r2SCAN predicts that As7 Bi1 In8 (F-43m) has a bulk modulus of 53 GPa.

Experiment gives NiCO3 (R-3c) a bulk modulus of 131 GPa (calcite structure, powder, 300 K, high-pressure energy-dispersive XRD). r2SCAN+U gives NiCO3 (R-3c) a bulk modulus of 146 GPa.

r2SCAN predicts that Ca2 Pr1 Rh1 (Pnma) has a bulk modulus of 33 GPa.

r2SCAN predicts that In1 S4 Sc2 (C2/m) has a bulk modulus of 50 GPa.

r2SCAN predicts that Cr2 Cs1 Se4 (P2/m) has a bulk modulus of 34 GPa.

r2SCAN+U predicts that Ca3 Fe1 O8 Si2 (Pmc2₁) has a bulk modulus of 105 GPa.

r2SCAN predicts that Ca1 Ge1 O8 P2 (C2/c) has a bulk modulus of 92 GPa.

r2SCAN+rVV10 gives Ag2 Li3 (P4/mmm) a bulk modulus of 30 GPa.

r2SCAN predicts that Sr3AsP (Pnma) has a bulk modulus of 40 GPa.

r2SCAN gives Al4 Ta2 Zr1 (I4/mmm) a bulk modulus of 145 GPa.

r2SCAN predicts that Nb7 O9 Ra1 (P4/mmm) has a bulk modulus of 214 GPa.

r2SCAN+U gives Cu2Ge3O8 (C2/m) a bulk modulus of 166 GPa.

r2SCAN predicts that Ti5TaC6 (C2/m) has a bulk modulus of 276 GPa.

r2SCAN+rVV10 predicts that Br2 Sr2 Te1 (P-3m1) has a bulk modulus of 29 GPa.

r2SCAN+rVV10 gives Os1 Pa2 (I4/mcm) a bulk modulus of 153 GPa.

r2SCAN gives Cu3 Na1 S3 (R-3) a bulk modulus of 46 GPa.

r2SCAN+U predicts that F5 K2 Mo1 (C2/c) has a bulk modulus of 34 GPa.

r2SCAN predicts that Cu2 O4 Zn1 (I4₁/amd) has a bulk modulus of 96 GPa.

r2SCAN gives MnP-type PdSi (Pnma) a bulk modulus of 163 GPa.

r2SCAN gives Li1 O3 Sc2 (Cmmm) a bulk modulus of 175 GPa.

r2SCAN gives Cd1 Fe2 Sc6 (Immm) a bulk modulus of 65 GPa.

r2SCAN predicts that NpRu6Al5 (C2/m) has a bulk modulus of 212 GPa.

r2SCAN gives B1 Mn6 Si2 (P-62m) a bulk modulus of 136 GPa.

In the lab, CaO (Fm-3m) shows a bulk modulus of 113 GPa (lime, 298 K). r2SCAN predicts that rock-salt calcia (Fm-3m) has a bulk modulus of 117 GPa.